Simulation summary

orthorhombic MnCo3Pt7Ni5 (space group Imm2), aluminum on the platinum site (Al_Pt) (site 4 of 7), 14.3% Al-doped by r2SCAN (remark: doubtful: the cell isn't fully relaxed) => density of states within about 0.4 eV of the Fermi energy 0.782 states/eV per atom, spin polarization around the Fermi energy -52.00 %, net magnetic moment of the simulation cell (spin only) 15.02 μ_B, largest local spin magnetic moment μ_spin 3.480 μ_B
trigonal Hg3S2Se (space group P3m1), (11-20) surface, d_slab = 8.4 Å by PBEsol (remark: doubtful: the cells may differ in a second way, such as a distortion that only some of them made, so their differences needn't come from the stated change) => calculated energy gap 0.65 eV
tetragonal Nb8V (space group I4/mmm), neutral missing niobium atom (Va_Nb) (8-fold site), 27-atom supercell by HSE06 => density of states within about 0.4 eV of the Fermi energy 1.109 states/eV per atom
LiBa2GaS4 (space group P21/m), O substituting for S (site 1 of 3), 1 in 16 by DD-PBE0 => calculated largest eigenvalue gap in the neighborhood of the Fermi level 3.696 eV, calculated HOMO-LUMO energy gap ΔE_HL 3.696 eV [measured: undoped LiBa2GaS4 (P21/m): band gap 3.54 eV (diffuse reflectance)]